We ran PBEsol on Ti₂TaVSi₄ (Pmmm) and found that its electronic DOS in a window of about ±0.2 eV centered on the Fermi energy is 0.540 states/eV per atom, its Voigt–Reuss–Hill shear modulus is 72.68 GPa, its VRH Young's modulus is 189.7 GPa, its Poisson's ratio (Hill) is 0.305, its isotropic aggregate V_P is 6.341 km/s and its aggregate shear-wave velocity V_S is 3.359 km/s. When TiW4 (C2/m) is calculated with PET-OMat-S (machine-learned potential), the incompressibility is 251 GPa. We ran PBEsol on HfGe₂SiO₈ (Cmm2) and found that its incompressibility is 237 GPa. We ran PBE on ScBiAl₂O₆ (R3) (+0.8% [11̄00] uniaxial strain) (remark: doubtful) and found that its hole conductivity effective mass (directional harmonic mean) is 1.619 m0. When a free-standing 2D crystal of MnTiCl₆ (biaxial in-plane strain ε = -1.2%) is calculated with PBE, the E_vac − E_VBM is 6.21 eV. We ran LDA on YIn3N4 (Pm-3m) (remark: doubtful) and found that its E_form is -0.47 eV atom⁻¹. We ran r2SCAN+D3(BJ) on AlB₇N₈ (Fmm2) (at 1 GPa) and found that its hole conductivity effective mass (directional harmonic mean) is 1.307 m0. When BaMgSeTe (R3m) is calculated with SevenNet-l3i5+D3(BJ) (machine-learned potential), the incompressibility is 44 GPa. We ran TPSS on AlTa (P3m1) (remark: doubtful: it includes the strain energy of another functional's geometry) and found that its E_form is -0.01 eV atom⁻¹. Measurements on AlTa (phase not stated) find a formation enthalpy of -0.416 eV/atom (298 K). When a free-standing 2D crystal of W₂Se₃Te is calculated with LDA (remark: doubtful), the conduction band minimum below the vacuum level is 3.41 eV. We ran LDA on SnSi₃O₈ (R3m) and found that its cell volume per atom is 19.2 Å3/atom. When MgCd₂ZnSe₄ (Amm2) (-3.6% strain along the [100] axis, no transverse cell relaxation) is calculated with PBEsol, the strain energy is 9.506 meV/atom and the σ_uniaxial (tensile > 0) is -3.100 GPa. We ran PBE+D3(BJ) on red HgI₂ (under biaxial strain of +2.4% in the (001) plane, other dimensions fixed) and found that its lowest optical phonon frequency at Γ (imaginary shown as negative) is 17.17 1/cm. When In2PAs (P3m1) is calculated with r2SCANh, the calculated band gap E_g is 0.77 eV. We ran r2SCAN on Au₂CuInSn (P3m1) (ε_biax = -3% in the (112̄0) plane) and found that its perpendicular strain ε_⊥ along the (112̄0) normal is 4.402 %. When ZnO (F4̄3m) (ε_biax = -3% in the (110) plane) is calculated with LDA, the cell volume per atom is 11.0 Å3/atom. In the lab, unstrained ZnO (P63mc) shows a volume of 11.90 Å³/atom (293 K, diffraction). We ran rev-vdW-DF2 on SbB2N3 (R-3c) (remark: without LO-TO splitting) and found that its highest phonon wavenumber at q = 0 (without LO–TO splitting) is 1144 1/cm. When AlSc3O6 (R3) is calculated with PBE (remark: doubtful), the hole conductivity effective mass (directional harmonic mean) is 1.436 m0. We ran PBE on a free-standing 2D crystal of MoSeTe (biaxial in-plane strain ε = +3%) (remark: doubtful) and found that its electronic DOS in a window of about ±0.2 eV centered on the Fermi energy is 0.236 states/eV per atom. When Y₃Ru (Pnma) (under biaxial strain of -3% in the (001) plane, other dimensions fixed) is calculated with PBEsol, the strain energy is 23.73 meV/atom and the mean in-plane stress (negative in compression) is -5.128 GPa. When AgBiCl₄ (C2/m) is calculated with PBE+D3(BJ), the calculated direct gap E_g,dir is 1.668 eV. When Al2PAs (R3m) (+3% uniaxial strain along [0001], other dimensions held) is calculated with r2SCAN+D4, the calculated band gap E_g is 1.63 eV. When cubic PbZrO₃ (at 8 GPa) is calculated with LDA, the calculated band gap E_g is 2.37 eV. When SrPbPBr (Pmm2) is calculated with AM05, the calculated band gap E_g is 0.16 eV. When Al₂AsBi (P3m1) (at the lattice parameters of Al₂AsSb) is calculated with LDA, the C44 is 21.55 GPa, the Poisson's ratio (Hill) is 0.326, the isotropic aggregate V_P is 4.310 km/s, the aggregate shear-wave velocity V_S is 2.190 km/s and the θ_D from the mean sound velocity is 248.2 K. We ran rev-vdW-DF2 on Ge₂SbGaTe₅ (P3m1) (ε_biax = +1.5% in the (0001) plane) (remark: doubtful) and found that its electronic DOS in a window of about ±0.2 eV centered on the Fermi energy is 0.266 states/eV per atom. When YScInN₃ (P3̄m1) (ε_biax = +2% in the (0001) plane) is calculated with PBE, the cell volume per atom is 13.5 Å3/atom. We ran PBEsol on PbZn₃Se₂Te₂ (Cm) (ε_biax = -1.2% in the (010) plane) and found that its strain energy is 1.766 meV/atom and its mean in-plane stress (negative in compression) is -0.778 GPa. When SrSnO2 (Cmc21) is calculated with rVV10, the hole conductivity effective mass (directional harmonic mean) is 0.456 m0. We ran PBEsol on Fe₄Co₃Ni (Cmmm) (ε_biax = -0.5% in the (001) plane) and found that its magnetic moment per atom is 2.07 μB per atom. When BaCaTi₂O₆ (P4/mmm) (+0.8% [110] uniaxial strain) is calculated with CHGNet 0.3.0 (machine-learned potential), the strain energy is 0.556 meV/atom and the σ_uniaxial (tensile > 0) is 1.759 GPa. When SrPbSnTiO6 (I-4) (+0.75% biaxial strain in the (100) plane) is calculated with PET-OMat-S (machine-learned potential), the strain energy is 1.248 meV/atom and the mean in-plane stress (negative in compression) is 2.016 GPa.